Formula, Symmetry, Case, Method, Remark, Result, lab value
tetragonal AgCd₅, I4/mcm, -, GGA-PBEsol, -, V/N 21.2 Å3/atom, -
trigonal Ca₃CoNb₂O₉, P-3m1, -, optB86b-vdW, doubtful: it includes the strain energy of another functional's geometry, E_form -2.80 eV per atom, -
orthorhombic IrAsTe, Pca2₁, -, PET-MAD-S 1.6 (machine-learned potential), -, E_form -0.51 eV per atom, -
chalcopyrite copper indium telluride, -, uniaxial [001] strain of -0.75%, GGA-PBEsol, doubtful: the gap is so narrow that the bands may be crossed or inverted, "calculated direct gap E_g,dir 0.066 eV", unstrained CuInTe2 (I-42d): band gap = 0.95 eV